sX-LDA gives orthorhombic Ga5P2Sb3 (100) in No. 44 (8.3 Å slab) a computed band gap of 1.20 eV. Experimentally, GaP0.40Sb0.60 (alloy, zinc blende, F-43m) has a band gap of 1.04 eV (film, 300 K, spectroscopic ellipsometry).
HSEsol gives tetragonal InP (indium phosphide) in No. 136 a computed band gap of 1.41 eV. Experimentally, InP (F-43m) has a band gap of 1.29 eV (298 K).
HISS predicts that orthorhombic Ca2BN2F (001) in No. 62 (14.9 Å slab) has a computed band gap of 4.01 eV.
MGGAC predicts that the (110) surface of tetragonal NbRu5Al4 intermetallic in No. 123 (8.6 Å slab) has a computed band gap of 0.00 eV.
r²SCAN+rVV10 predicts that the (010) surface of orthorhombic MnFe3Co2 intermetallic in No. 65 (11.9 Å slab) has a computed band gap of 0.00 eV.
r²SCAN+SOC predicts that the (100) surface of monoclinic HfO2 in P21/c (5.0 Å film) has a computed band gap of 4.17 eV. Experiment gives bulk HfO2 (monoclinic, P21/c) a band gap of 6.0 eV (approximate).
HSE06 hybrid DFT gives the (100) surface of monoclinic V5Al2 intermetallic in No. 12 (13.7 Å slab) a computed band gap of 0.00 eV.
TM gives a sheet of Zr2SSe2Te in Cm (2 layers) a computed band gap of 0.00 eV.
r2SCAN meta-GGA gives tetragonal cesium calcium iodide (Cs2CaI4) in No. 139 a computed band gap of 4.19 eV.
HSE06 hybrid DFT predicts that tetragonal Zn2PCl in No. 122 has a computed band gap of 2.86 eV.
HSE06 hybrid DFT gives cubic WO2 (tungsten dioxide) in No. 225 a computed band gap of 0.00 eV.
DFT (PBEsol) gives Sr2FeAuO6 in R-3 (remark: not the ground state) a computed band gap of 0.00 eV.